Ru3SiGe4 (P3m1), -0.75% biaxial strain in the (0001) plane by PET-OMat-S (machine-learned potential) => volume 18.0 Å³ per atom
Ba₂SnTiO₆ (P4/mmm, no. 123), +1.5% biaxial strain parallel to (001) by PBE => volume 14.2 Å³ per atom
CsLiSnN₂ (P-4m2, no. 115) by PBEsol => volume 19.0 Å³ per atom
Li2TaVO6 (P4/m) by BLYP+U => volume 11.0 Å³ per atom
Pt4Si3Ge (Pm) by PBE => volume 15.8 Å³ per atom
In₂BN₃ (P6₃mc, no. 186) by r2SCAN => volume 12.4 Å³ per atom
In₅GaN₆ (P3m1, no. 156) by LDA => volume 14.6 Å³ per atom
AlBN₂ (P3m1, no. 156) by CHGNet 0.3.0 (machine-learned potential) => volume 8.2 Å³ per atom
HfSnO₄ (P2/c, no. 13) by PBEsol => volume 12.1 Å³ per atom
Na4BN2Cl (P4/mmm) by PET-OMat-S (machine-learned potential) => volume 26.2 Å³ per atom
wurtzite CdTe (P6₃mc, no. 186), +1% biaxial strain parallel to (0001) by revPBE => volume 38.2 Å³ per atom [measured: unstrained CdTe (F-43m): volume 34.01 Å³/atom (diffraction)]
B2 ZrRu (Pm-3m, no. 221), pressure: 12 GPa by MACE-MPA-0 (machine-learned potential) => volume 16.7 Å³ per atom [measured: ZrRu (Pm-3m) at ambient pressure: volume 17.16 Å³/atom (diffraction)]
Ge3Si7 (Cm), -0.8% uniaxial strain along [010] by GFN1-xTB (tight binding) => volume 22.6 Å³ per atom
ordered In₀.₂Ga₀.₈As₀.₂Sb₀.₈ (R3m, no. 160) by AM05 => volume 29.3 Å³ per atom
ordered W₀.₂₅Mo₀.₇₅S₂ (P-6m2, no. 187), +1% biaxial strain parallel to (0001) by GFN1-xTB (tight binding) (remark: doubtful: it relaxed to a cell whose proportions differ from the given one's by over 8%) => volume 17.9 Å³ per atom
SnGe (P63mc) by GFN1-xTB (tight binding) => volume 28.3 Å³ per atom
AgCu₁₁Al₄ (P-4m2, no. 115), pressure: 6 GPa by EAM (force field) => volume 12.8 Å³ per atom
Ir₃Ni₅Ge₂Si₆ (Pm, no. 6), +2% biaxial strain parallel to (001) by PBE => volume 13.8 Å³ per atom
Ti₂NbMoC₄ (P2/m, no. 10) by optB86b-vdW => volume 10.4 Å³ per atom
wurtzite BAs (P63mc) by GFN1-xTB (tight binding) => volume 13.1 Å³ per atom [measured: BAs (F-43m): volume 13.63 Å³/atom (diffraction)]
ordered Ga₀.₅Al₀.₅N (F-43m, no. 216) by PBE => volume 11.2 Å³ per atom
In (Fm-3m, no. 225) by PET-OMat-S (machine-learned potential) => volume 27.5 Å³ per atom [measured: In (I4/mmm): volume 26.14 Å³/atom (diffraction)]
bct Sn (I4/mmm, no. 139) by GFN1-xTB (tight binding) (remark: doubtful: it relaxed to a cell whose proportions differ from the given one's by over 8%) => volume 20.1 Å³ per atom [measured: volume 29.51 Å³/atom (diffraction)]
2H-WSSe by rev-vdW-DF2 => volume 19.4 Å³ per atom
LaZn₂AlAs (P4/nmm, no. 129) by PBEsol => volume 19.8 Å³ per atom
IrInAs (F-43m) by PBE => volume 20.2 Å³ per atom
Pb₂FeNbO₆ (Fm-3m, no. 225), pressure: 5 GPa by PBEsol => volume 12.2 Å³ per atom
FeVO₄ (Immm, no. 71) by PBE => volume 9.5 Å³ per atom [measured: FeVO4 (Cmcm): volume 11.86 Å³/atom (diffraction)]
KLaZrNbO₆ (F-43m, no. 216) by SevenNet-0 (machine-learned potential) => volume 14.1 Å³ per atom
ordered Sr₀.₅Ca₀.₅RuO₃ (Amm2, no. 38), uniaxial strain ∥ [001]: +1.6% by PBEsol => volume 11.5 Å³ per atom
ZrPtCo₂Si₄ (Pm, no. 6), pressure: 8 GPa by PBEsol => volume 13.0 Å³ per atom
spinel CdCr₂O₄ (Fd-3m, no. 227), NM calculation by r2SCAN => volume 11.1 Å³ per atom [measured: CdCr2O4 (Fd-3m): volume 11.34 Å³/atom (diffraction)]